Relaxed structures from a DFT study of Ta on Ge's site in GeSi (F-43m)

They can include metastable forms and reference structures, such as a clean host or a free molecule. Learned potentials proposed many of the starting structures, and made any amorphous part.

A periodic cell (Ge26Si27Ta, charge -2, net moment 3 μB), relaxed in DD-RSH-CAM:
54
Lattice="-8.3202 0 8.3202 0 8.3202 8.3202 -8.3202 8.3202 0" pbc="T T T"
Si -6.936 6.945 4.138
Si -4.162 4.176 4.158
Si -9.71 9.72 4.15
Ge -8.321 8.321 5.539
Ge -2.771 2.779 5.55
Ge -5.559 5.555 5.551
Si -6.932 4.145 6.928
Si -9.711 6.936 6.93
Si -4.145 6.935 6.933
Si -12.492 9.719 6.931
Si -6.93 9.718 6.929
Si -9.706 12.503 6.933
Ge -8.322 5.531 8.318
Ge -11.102 8.321 8.319
Ge -5.539 8.319 8.319
Ge -13.869 11.084 8.342
Ge -8.318 11.102 8.321
Ge -11.09 13.865 8.34
Si -9.71 4.144 9.71
Si -12.501 6.944 9.707
Si -6.932 6.935 9.707
Si -9.711 9.718 9.71
Si -4.151 9.72 9.707
Si -12.489 12.48 9.688
Si -6.936 12.514 9.706
Si -9.704 15.242 9.711
Si -15.21 9.706 9.755
Ge -11.087 5.555 11.082
Ge -13.849 8.341 11.114
Ge -8.32 8.319 11.1
Ge -16.616 11.086 11.097
Ge -11.1 11.103 11.103
Ge -5.553 11.1 11.085
Ge -13.862 13.857 11.098
Ge -8.341 13.871 11.091
Ge -11.086 16.63 11.085
Si -9.704 6.936 12.495
Si -12.477 9.712 12.482
Si -6.933 9.721 12.487
Si -15.267 12.48 12.474
Si -9.699 12.492 12.482
Si -12.482 15.285 12.48
Ge -11.116 8.325 13.841
Ge -8.343 11.104 13.846
Ge -13.855 11.103 13.863
Ge -16.618 13.864 13.87
Ge -11.101 13.857 13.861
Ge -13.878 16.63 13.874
Si -9.799 9.768 15.154
Si -12.475 12.491 15.267
Si -15.251 15.242 15.258
Ta -8.356 8.381 16.606
Ge -11.108 11.1 16.618
Ge -13.87 13.87 16.623

A periodic cell (Ge26Si27Ta, charge -2, net moment 1 μB), relaxed in DD-RSH-CAM:
54
Lattice="-8.3202 0 8.3202 0 8.3202 8.3202 -8.3202 8.3202 0" pbc="T T T"
Ge -8.319 11.107 2.798
Si -6.93 6.945 4.143
Si -9.714 9.709 4.146
Si -4.161 4.171 4.158
Ge -0.009 5.537 5.548
Ge -5.549 5.554 5.547
Ge -8.322 8.315 5.536
Ge -11.102 11.077 5.544
Si -6.931 4.15 6.924
Si -9.705 6.931 6.929
Si -4.151 6.943 6.932
Si -12.496 9.708 6.929
Si -6.934 9.711 6.931
Si -9.714 12.481 6.927
Ta -8.318 0.064 8.314
Ge -8.322 5.524 8.318
Ge -11.099 8.315 8.315
Ge -5.543 8.315 8.325
Ge -13.859 11.089 8.329
Ge -8.32 11.096 8.32
Ge -2.79 11.092 8.303
Ge -11.093 13.854 8.323
Si -9.717 4.152 9.708
Si -12.496 6.946 9.701
Si -6.937 6.928 9.708
Si -9.707 9.712 9.708
Si -4.148 9.711 9.71
Si -12.494 12.495 9.686
Si -6.929 12.488 9.71
Si -9.678 15.217 9.669
Si -15.227 9.768 9.768
Ge -11.099 5.555 11.086
Ge -8.319 8.315 11.103
Ge -13.847 8.356 11.107
Ge -11.094 11.113 11.087
Ge -5.544 11.081 11.093
Ge -13.855 13.872 11.106
Ge -8.324 13.862 11.086
Ge -11.066 16.607 11.064
Si -9.717 6.945 12.49
Si -12.481 9.737 12.479
Si -6.93 9.711 12.494
Si -15.273 12.505 12.479
Si -9.697 12.51 12.473
Si -12.485 15.319 12.476
Ge -8.334 11.11 13.834
Ge -11.11 13.879 13.85
Ge -11.117 8.353 13.852
Ge -13.872 11.112 13.867
Ge -13.896 16.606 13.896
Si -9.743 9.772 15.188
Si -12.471 12.497 15.262
Si -15.293 15.208 15.277
Ge -13.868 13.855 16.625
